compound & space group & system & method & calculated band gap [eV] & experiment \\
\hline
AlB4N5 & I-4 & under 6 GPa pressure & r²SCAN & 4.52 & - \\
NbSe & P63/mmc & - & r²SCAN & 0.00 & - \\
BiCa2Sb2 & Immm & +2.4% biaxial strain parallel to (100), zero out-of-plane strain & rev-vdW-DF2 & 0.00 & - \\
Bi2AuGa & R3m & - & optB88-vdW & 0.00 & - \\
SnCdAgCuS2Te2 & C2 & - & PBEsol & 0.00 & - \\
BaZrF6 & Cmme & - & GW (G0W0@HSE06) & 11.18 & - \\
Sn3Te & P4/mmm & - & PBEsol & 0.00 & - \\
ScAg2BO4 & I-4 & - & WC & 0.91 & - \\
wurtzite GaP & - & under 1.5 GPa pressure & evGW0@PBEsol & 2.25 & GaP (P63mc): band gap 2.19 eV (nanostructure, film, 10 K, photoluminescence excitation) \\
RuHCl6 & C2/m & under 2 GPa pressure & HSE06 & 1.35 & - \\
AlLiRb2F6 & P-3m1 & - & DD-PBE0+SOC & 13.10 & - \\
CuAg2Mg & I4/mmm & +2.4% equibiaxial strain in (110) & LDA (VWN) & 0.00 & - \\
B4AlSb3As2 & Imm2 & +0.75% uniaxial strain along [001] & HSE06 & 0.00 & - \\
HgB2C8N8 & P-3m1 & -1.5% equibiaxial strain in (0001) & MVS & 5.56 & - \\
Hg3Mg3Se4Te2 & P3m1 & - & mTASK & 0.48 & - \\
Sc5Y3O4 & C2 & - & HSEsol & 0.00 & - \\
Ti3VSi2Ge2 & Pm & - & rMS-RPBEl & 0.00 & - \\
3R-GaSe & - & uniaxial [11-20] strain of -0.8% & PBE0 & 2.60 & unstrained GaSe (R3m): band gap 2.0 eV \\
Ga5As4Sb & R3m & - & HSEsol & 0.34 & - \\
TiNbMoCu & F-43m & +0.5% biaxial strain in the (001) plane & WC & 0.00 & - \\
AlN & - & -1.2% equibiaxial strain in (10-10) & TPSSh & 5.16 & unstrained AlN (adamantine, P63mc): band gap 6.2 eV (300 K) \\
V3Ta2HfN6 & P-6m2 & - & HISS & 0.00 & - \\
CdZn3S4 & Amm2 & - & PBEsol & 1.76 & Cd0.25Zn0.75S (alloy, P63mc): band gap 3.2 eV (film, optical absorption) \\
AlGaInAs3 & C2221 & - & DD-PBE0+SOC & 1.01 & - \\
ZnBaSr4 & P4/mmm & - & HSE06 & 0.00 & - \\
Li3FrS2 & P-3m1 & +1% equibiaxial strain in (10-10) & DD-PBE0 & 4.92 & - \\
Cu3BaSi & R3m & - & PBEsol+SOC & 0.00 & - \\
LiO3 & Imm2 & - & PBEsol & 0.00 & - \\
ZnN6 & P21/c & -1% equibiaxial strain in (001) & optB88-vdW & 3.50 & - \\
MgBaTeSe & Pm & - & r²SCAN & 2.05 & - \\
WFr2OCl5 & I4mm & +3% biaxial strain parallel to (001), zero out-of-plane strain & PBEsol & 0.00 & - \\
Zr3SSe5 & P3m1 & +1% biaxial strain in the (0001) plane & rVV10 & 0.36 & - \\